First-principles data

Q: What does optB88-vdW give for InGa5P5Sb [P3m1, no. 156] ((0001) biaxial strain, ε = +2.4%)?
A: The ΔE vs. the undeformed cell is 12.08 meV/atom and the mean in-plane normal stress in the tension-positive convention is 3.184 GPa.

Q: What does DFT-PBEsol give for K2TlAsBr6 [R3, no. 146] (at the lattice parameters of K2TlAsCl6) (remark: doubtful)?
A: The average ε_∞ is 6.342 and the polarization-averaged long-wavelength refractive index is 2.518.

Q: What does DFT-PBEsol give for LaZr2Ga2 [I4/mmm, no. 139]?
A: The cell volume per atom is 23 A^3/atom.

Q: What does LDA (VWN) give for Ti8ZnCd [Cmmm] (remark: doubtful: it includes the strain energy of another functional's geometry)?
A: The Ti4Zn–Ti4Cd mixing energy (I4/mmm endmembers as reference) is 13.90 meV/atom.

Q: What does BEEF-vdW give for ordered GaP0.2As0.2Sb0.6 [R3m, no. 160] ((10-10) biaxial strain, ε = +1.6%)?
A: The cell volume per atom is 28 A^3/atom.

Task: estimate the optB86b-vdW result for Ta2Nb2Pt [Cm, no. 8] (uniaxial [010] strain of +3.6%).
Answer: theoretical bandgap energy 0.0 eV

Task: estimate the r²SCAN+D3(BJ)-ATM result for Ca2NF [Fd-3m].
Answer: average ε_∞ 4.033, polarization-averaged long-wavelength refractive index 2.008 and birefringence n_∥ − n_⊥ relative to the optic axis 0.000

Q: What does HSEsol give for RaAlInTe4 [I222, no. 23] (uniaxial [100] strain of -1.2%)?
A: The theoretical minimum direct band gap is 2.180 eV.

Task: estimate the rSCAN result for MnRhPtZn [F-43m, no. 216] (remark: doubtful: it includes the strain energy of another functional's geometry).
Answer: ΔE_f -0.6 eV atom⁻¹

Task: estimate the DFT-r2SCAN result for ordered BaS0.75Te0.25 [Pmmm, no. 47].
Answer: ω_max(Γ) of the simulation cell 202.8 cm^-1

In the lab, NbCr2 (Fd-3m) shows a volume of 14.13 Å³/atom (diffraction).
Q: What does DFT-r2SCAN give for C15 NbCr2 [Fd-3m, no. 227]?
A: The cell volume per atom is 14 A^3/atom.

Task: estimate the DFT-PBEsol result for ordered In0.75Al0.25 [Cmmm, no. 65].
Answer: average DOS within approximately ±0.2 eV of the Fermi level 0.442 states/eV per atom, unscreened plasma energy averaged over polarisation directions 11.06 eV and mean ρ_0 × λ over crystal directions 6.416 10⁻¹⁶ Ω m²